DFT results

formula, symmetry, method, remark, result, measured
SnPb3S4, P4/mmm, r2SCAN meta-GGA, -, formation energy -0.6 eV per atom, -
SnCaNa2Br6, R3, rev-vdW-DF2, doubtful: it includes the strain energy of another functional's geometry, formation energy -1.7 eV per atom, -
GaInO3, Cmc2_1, r²SCAN+D3(BJ), -, volume 12 Å³ per atom, GaInO3 (P63/mmc): volume 11.42 Å³/atom (diffraction)
CuMn2Ge, P4/mmm, N12, -, formation energy -0.1 eV per atom, -